Simulation summary

When Cr₃InN₄ in Pm-3m, no. 221 is calculated with SevenNet-l3i5 (machine-learned potential) (remark: not the ground state), the lowest optical phonon at the zone centre (negative if imaginary) is -256.1 cm⁻¹. When Si₄Ge₃C in P-43m, no. 215 (+3% biaxial strain parallel to (001)) is calculated with r2SCAN, the density of states at the Fermi level is 0.045 states/eV per atom, the energy relative to the unstrained cell is 18.87 meV/atom and the mean in-plane stress, positive in tension is 5.318 GPa. We ran PBE on double perovskite Cs₂AgInBr₆ (remark: doubtful: the gap is so narrow that the bands may be inverted) and found that its mean electron effective mass is 0.17 electron masses. We ran PBE on Zn₅Se₂Te₃ in I-4m2, no. 119 (uniaxially strained by -3% along [001]) and found that its lattice constant a is 4.302 Å, its lattice constant c is 29.01 Å, its density is 5.367 g/cm³, its mean distance to the nearest neighbour is 2.572 Å, its shortest distance from Se to its first shell of neighbours is 2.525 Å and its longest distance from Se to its first shell of neighbours is 2.526 Å. We ran PBEsol on Li₂TaNbO₆ in C2/m, no. 12 (uniaxially strained by +2.4% along [100]) and found that its lattice constant a is 5.158 Å, its lattice constant b is 9.508 Å, its lattice constant c is 10.12 Å, its density is 5.271 g/cm³, its mean distance to the nearest neighbour is 1.980 Å and its shortest distance from Nb to its first shell of neighbours is 1.957 Å. When ZrCo₃P₂ in P6/mmm, no. 191 is calculated with PBE, the density of states within about 0.2 eV of the Fermi level is 0.877 states/eV per atom, the spin polarisation near the Fermi level is 30.87 % and the largest spin moment on one atom is 0.302 μB. We ran PBE on LaTaN2O in Fmmm (-2% uniaxial strain along [010]) and found that its mean electron effective mass is 0.37 electron masses. When a two-dimensional crystal of NbS₂ (lattice parameters set to NbSe₂ values) is calculated with PBEsol, the mean distance to the nearest neighbour is 2.491 Å, the height between the outermost atoms is 3.035 Å and the mean distance from the S site to its 3 nearest neighbours is 2.491 Å. We ran PBE+D3(BJ) on CdI2-type MgBr₂ and found that its volume is 26.4 Å³ per atom. When face-centered cubic Ag is calculated with PBEsol (remark: doubtful), the mean distance to the nearest neighbour is 2.865 Å and the mean distance from the Ag site to its 12 nearest neighbours is 2.865 Å. When SiO2 (P42/mnm) is measured, the optical gap is 8.75 eV (single crystal, 290 K, optical absorption threshold). We ran PBE on low cristobalite (SiO₂) and found that its calculated smallest direct gap is 6.716 eV. When unstrained Ni (Fm-3m) is measured, the saturation moment per atom is 0.6 μB (bulk). We ran PBEsol on hcp Ni in P6₃/mmc, no. 194 ((11-20)-plane biaxial strain: -2.4%, cell clamped out of plane) and found that its net magnetic moment is 0.61 μB per atom. When PtNi7Si8 in Cm is calculated with MACE-MPA-0 (machine-learned potential), the lowest optical phonon at the zone centre (negative if imaginary) is 76.48 cm⁻¹. When Cd₄S₂SeTe in P3m1, no. 156 is calculated with PBE, the volume is 29.4 Å³ per atom. We ran PBE+D3(BJ) on Mo₄Se₃S₅ in Cm, no. 8 (-3.6% biaxial strain parallel to (100)) and found that its hole mass (harmonic mean over directions) is 1.117 m_e, its energy relative to the unstrained cell is 41.45 meV/atom and its mean in-plane stress, positive in tension is -10.55 GPa. We ran r2SCAN on Cd₃Hg₂S₂Te₃ in Cm, no. 8 (remark: doubtful: it includes the strain energy of another functional's geometry) and found that its formation energy is -0.43 eV per atom.